DFT (PBEsol) run on La2RhCd4Ge2 (I4/mmm) finished: c33 = 110.0 GPa, c44 = 32.51 GPa, ν_H = 0.292, longitudinal wave velocity of the polycrystalline aggregate = 3.903 km s⁻¹, transverse acoustic velocity v_T in polycrystalline form = 2.116 km s⁻¹, Debye temperature Θ_D from the average sound velocity = 246.3 K
DFT (PBEsol) run on ZrHfSi (I4/mmm), in the ZrTiSi lattice finished: c33 = 396.4 GPa, c44 = 92.45 GPa, ν_H = 0.306
DFT (PBEsol) run on scandium chloride (ScCl3) (P63/m) finished: c33 = 118.5 GPa, c44 = 6.65 GPa, ν_H = 0.220
HSE06 hybrid DFT run on Ti2AlC MAX phase (P63/mmc) finished: c33 = 303.3 GPa, c44 = 126.0 GPa, ν_H = 0.169, longitudinal wave velocity of the polycrystalline aggregate = 8.940 km s⁻¹, transverse acoustic velocity v_T in polycrystalline form = 5.644 km s⁻¹, Debye temperature Θ_D from the average sound velocity = 772.9 K; vs observed: Poisson's ratio 0.169 (300 K, resonant ultrasound spectroscopy), longitudinal speed of sound 8.59 km/s (polycrystal, resonant ultrasound spectroscopy), transverse speed of sound 5.423 km/s (polycrystal, resonant ultrasound spectroscopy), Debye temperature 619 K (polycrystal, calorimetric, low-temperature heat capacity)
r2SCAN meta-GGA run on YHf3N4 (P63/mmc) finished: c33 = 448.9 GPa, c44 = 168.4 GPa, ν_H = 0.225, longitudinal wave velocity of the polycrystalline aggregate = 6.313 km s⁻¹, transverse acoustic velocity v_T in polycrystalline form = 3.762 km s⁻¹, Debye temperature Θ_D from the average sound velocity = 538.2 K
DFT (PBEsol) run on NbZrInC (P-3m1) finished: c33 = 257.5 GPa, c44 = 97.78 GPa, ν_H = 0.229, longitudinal wave velocity of the polycrystalline aggregate = 6.026 km s⁻¹, transverse acoustic velocity v_T in polycrystalline form = 3.573 km s⁻¹, Debye temperature Θ_D from the average sound velocity = 461.5 K
r2SCAN meta-GGA run on V5CoSi2 (P-4m2) finished: c33 = 470.3 GPa, c44 = 114.0 GPa, ν_H = 0.261, longitudinal wave velocity of the polycrystalline aggregate = 7.823 km s⁻¹, transverse acoustic velocity v_T in polycrystalline form = 4.449 km s⁻¹, Debye temperature Θ_D from the average sound velocity = 638.4 K
r2SCAN meta-GGA run on LaCuAl4Ge2 (R-3m) finished: c33 = 168.0 GPa, c44 = 57.40 GPa, ν_H = 0.221, longitudinal wave velocity of the polycrystalline aggregate = 5.888 km s⁻¹, transverse acoustic velocity v_T in polycrystalline form = 3.525 km s⁻¹, Debye temperature Θ_D from the average sound velocity = 429.2 K
r2SCAN meta-GGA run on SrAu4Bi4 (I4/m) finished: c33 = 93.28 GPa, c44 = 7.65 GPa, ν_H = 0.391, longitudinal wave velocity of the polycrystalline aggregate = 2.301 km s⁻¹, transverse acoustic velocity v_T in polycrystalline form = 0.974 km s⁻¹, Debye temperature Θ_D from the average sound velocity = 108.5 K
DFT (PBEsol) run on Sr2SH2 (I4/mmm) finished: c33 = 91.27 GPa, c44 = 14.99 GPa, optical transition energy (median) = 5.957 eV, ν_H = 0.286, longitudinal wave velocity of the polycrystalline aggregate = 4.568 km s⁻¹, transverse acoustic velocity v_T in polycrystalline form = 2.501 km s⁻¹
DFT (PBEsol) run on LuZr8 (P6/mmm) finished: c33 = 202.5 GPa, c44 = 37.69 GPa, ν_H = 0.273, longitudinal wave velocity of the polycrystalline aggregate = 4.700 km s⁻¹, transverse acoustic velocity v_T in polycrystalline form = 2.626 km s⁻¹, Debye temperature Θ_D from the average sound velocity = 307.8 K
HSE06 hybrid DFT run on Ti6CoPd (I4/mmm) finished: c33 = 160.8 GPa, c44 = 86.51 GPa, ν_H = 0.308, longitudinal wave velocity of the polycrystalline aggregate = 6.131 km s⁻¹, transverse acoustic velocity v_T in polycrystalline form = 3.227 km s⁻¹, Debye temperature Θ_D from the average sound velocity = 430.4 K